## HfZrNiSi₂ [C2/m, monoclinic]
r2SCAN results
real dielectric function ε_1(633 nm): 3.6
imaginary part of the dielectric function at 633 nm: 22

## Ba₃Ir₂O₇ [I4/mmm, tetragonal]
r2SCAN results
unscreened Drude plasma frequency ħω_p: 2.68 eV
lowest unscreened intraband plasma energy over electric-field directions: 0.18 eV
first (lowest) plasmon energy: 1.35 eV
width of the transparency window above the plasmon: 0.79 eV
solar-weighted absorptance of an optically thick sample: 72 %
visible light transmission (VLT) through a 10 nm film: 81 %

## MgZrSb [I4/mmm, tetragonal]
r2SCAN results
magnitude of the Zr quadrupole coupling constant: 20.6 MHz
highest-frequency Zr NQR line: 5.50 MHz
main component V_zz of the EFG tensor at Sb: -9.05 ×10²¹ V/m²
EFG asymmetry (Sb): 0.00
magnitude of the Sb quadrupole coupling constant: 119 MHz
highest-frequency Sb NQR line: 35.6 MHz

## novgorodovaite (Ca₂(C₂O₄)Cl₂·2H₂O)
HSE06 results
theoretical E_g (direct): 5.37 eV
theoretical energy gap including spin-orbit interaction: 5.26 eV

## C₁₄H₁₄F₃NO₂ [P1̄, triclinic]
r2SCAN+rVV10 results
hole effective mass along [110]: 1.1 m_0
hole mass 11° off [11̄0]: 2.5 m_0

## HfTi₄Ni [P4/mmm, tetragonal]
r2SCAN results
g(E_F): 1.05 per eV per atom

## Fe₅Si₃ [Cmmm, orthorhombic]
r2SCAN results
Fe 3d electron count per atom (filled states): 7.1
iron 3d band centre (filled states only, Fermi level at zero): -2.44 eV
Si 3p electron count per atom (filled states): 2.9
silicon 3p band centre (filled states only, Fermi level at zero): -5.35 eV

## Cu₅Zn [Cmmm, orthorhombic]
r2SCAN results
second-order elastic constant C44: 80.8 GPa
second-order elastic constant C55: 89.4 GPa
second-order elastic constant C66: 89.4 GPa

## Sc₂IO₆ [P4₂/mnm, tetragonal]
r2SCAN results
(ρλ)_max (worst transport axis): 54.3 ×10⁻¹⁶ Ω m²

## Ca₃Ni₇B₂ [R3̄m, rhombohedral]
r2SCAN results
cell volume per atom: 13.2 A^3/atom
experiment: volume = 13.71 Å³/atom (diffraction)

## BaNiBiAs [P4/nmm, tetragonal]
r2SCAN+rVV10 results
spectral reflectance R(λ) at 450 nm: 40 %
spectral reflectance R(λ) at 550 nm: 47 %
spectral reflectance R(λ) at 633 nm: 58 %
spectral reflectance R(λ) at 650 nm: 59 %

## Na₃BaAs₂ [Immm, orthorhombic]
r2SCAN+rVV10 shifted to the HSE06 gap results
theoretical onset–gap separation (E_onset − E_gap): 0.07 eV
photon energy at which the direct absorption coefficient reaches 10 μm⁻¹: 1.86 eV
direct absorption coefficient at 589 nm: 16 per μm
η_max of an ideal 0.5 μm thick solar cell (direct transitions only): 29.8 %

## C₇H₆N₄ [P2₁/c, monoclinic]
r2SCAN+rVV10 results
hole effective mass along a: 1.3 m_0
b-axis hole mass m_h,b: 45 m_0

## SrPd₃CuB [P6/mmm, hexagonal]
r2SCAN results
second-order elastic constant C11: 202 GPa
second-order elastic constant C12: 86.7 GPa
second-order elastic constant C13: 69.6 GPa
second-order elastic constant C33: 220 GPa
second-order elastic constant C44: 41.7 GPa

## Sr3Pt4In4 [Immm]
r2SCAN results
avg. Bader charge (Sr): 1.39 e
avg. Bader charge (Pt): -1.41 e
avg. Bader charge (In): 0.37 e

## K₂CuSi₄O₁₀ [P2₁/m, monoclinic]
r2SCAN+U results
distance to the convex hull: 0.0 meV per atom
calculated density: 2.86 g cm⁻³
experiment: density = 2.86 g/cm³ (single crystal, measured density)